Compound; Space group; experimental value; Functional; Average volume per atom [Å³ per atom]
Pb3TiO5; Pmm2; -; r²SCAN+rVV10; 15.9
monoclinic CsAsOF₄; P2₁/c; -; r²SCAN+rVV10; 16.1
monoclinic CuV₅O₁₂; C2; -; r²SCAN+U; 13.3
Sb8S3; R-3m; -; optB86b-vdW; 27.7
HfNi12Zn3; P4/mmm; -; r²SCAN; 11.4
hexagonal SrPd₄Ga₆; P-6m2; -; r²SCAN; 17.4
tetragonal V₂Fe₃Si; I4₁/amd; -; r²SCAN; 12.0
Cu2MgSnSe4; I-42m; -; HSE; 24.3
ZrRhIn5; P4/mmm; -; r²SCAN; 21.7
RbScMo2O8; P-3m1; -; r²SCAN+rVV10; 17.9
hexagonal Y₃Ge₅; P-62c; -; r²SCAN; 21.5
hexagonal Tb₃CuSnSe₇; P6₃; -; r²SCAN+rVV10; 24.0
orthorhombic ordered Sn₀.₂₅Si₀.₇₅O₂; Immm; -; r²SCAN; 8.9
KGa3; I-4m2; volume = 24.30 Å³/atom (diffraction); r²SCAN; 23.8
orthorhombic Sc₂Au₃Ga₅; Ibam; -; r²SCAN; 18.3
monoclinic YAl₃O₆; C2/c; -; r²SCAN; 10.7
orthorhombic ferric molybdate; -; -; r²SCAN+U; 16.6
Sr2MgAl7; P-4m2; -; r²SCAN; 22.8
chalcopyrite BeGeP₂; -; -; r²SCAN; 17.5
orthorhombic EuCO₃ (europium(II) carbonate); Pnma; -; r²SCAN; 12.8
LaNiCl; P-3m1; -; r²SCAN+rVV10; 24.7
hexagonal CdSe (cadmium selenide); P6₂22; CdSe (P63mc): volume = 28.05 Å³/atom (diffraction); HSE06+D3; 24.5
hexagonal NiZn₅; P-62m; -; r²SCAN+rVV10; 12.8
orthorhombic GdTe₂ (gadolinium ditelluride); Immm; -; r²SCAN; 31.6